## Cu2P (Fm-3m)
HISS results
calculated bandgap: 0.00 eV

## Mo2Ir (P-6m2)
r²SCAN results
calculated bandgap: 0.00 eV

## Sr4SbBiO (I4mm)
r²SCAN results
calculated bandgap: 1.36 eV

## ordered KAl0.5In0.5O2 (P2/m)
WC results
calculated bandgap: 2.79 eV

## Al2GaAs3 (R3)
DD-r²SCANH results
calculated bandgap: 2.05 eV

## ordered Mg0.25Cd0.75S0.75Se0.25 (P3m1), P = 3 GPa
LDA results
calculated bandgap: 1.02 eV

## ordered MgS0.5Te0.5 (R3m), shear strain of +3% between the [1-100] and [0001] directions
r²SCAN+SOC results
calculated bandgap: 1.80 eV

## NaAgSe (Cmme), with the lattice vectors of NaAgS
DD-RSH-CAM results
calculated bandgap: 3.53 eV

## CaZr2Ni2 (I4/mmm), on the lattice of CaZr2Ir2
HSE06 results
calculated bandgap: 0.00 eV

## zinc-blende magnesium telluride, -1.2% strain applied along the [001] axis
HSE06 results
calculated bandgap: 3.23 eV
measured: unstrained MgTe (F-43m): band gap 3.6 eV

## cadmium carbodiimide (CdCN2) (R-3m), shear strain of +2.4% between the [11-20] and [1-100] directions
HSE06 results
calculated bandgap: 3.61 eV

## Al5Bi2As2Sb (R3m)
HSE06 results
calculated bandgap: 0.59 eV

## SrYAl4 (F-43m), -1% equibiaxial strain in (110)
HSE06 results
calculated bandgap: 0.00 eV

## KLiZnTe2 (P3m1)
SCAN0 results
calculated bandgap: 2.55 eV

## WAu (Cmme), with the lattice vectors of NbAu
HSE06 results
calculated bandgap: 0.00 eV

## InNbO4 (C2/m), on the lattice of GaNbO4
HISS results
calculated bandgap: 6.00 eV

## Ca2CdP2 (P3m1)
r²SCANh results
calculated bandgap: 1.68 eV
measured: Ca2CdP2 (Cmc21): optical gap 1.98 eV (at an unstated temperature, by optical measurements)

## TiCo7 (Fm-3m), with the lattice vectors of TiRh7
BLYP results
remark: doubtful
calculated bandgap: 0.00 eV

## BaZnBiBr (R-3m)
PBEsol results
calculated bandgap: 0.00 eV

## delafossite CuInO2 (R-3m), +1% uniaxial strain along [0001]
evGW@r²SCAN results
calculated bandgap: 2.03 eV

## Rb2MnSnS4 (I-42m)
HSE06 results
calculated bandgap: 3.06 eV

## SrPtZn (P63/mmc)
PBEsol results
calculated bandgap: 0.00 eV

## ordered Ga0.4Al0.6P (Imm2), with the lattice vectors of Ga2Al3As5
DD-r²SCANH results
calculated bandgap: 2.55 eV

## ordered ZnS0.4Te0.6 (Imm2)
HSE06 results
calculated bandgap: 1.82 eV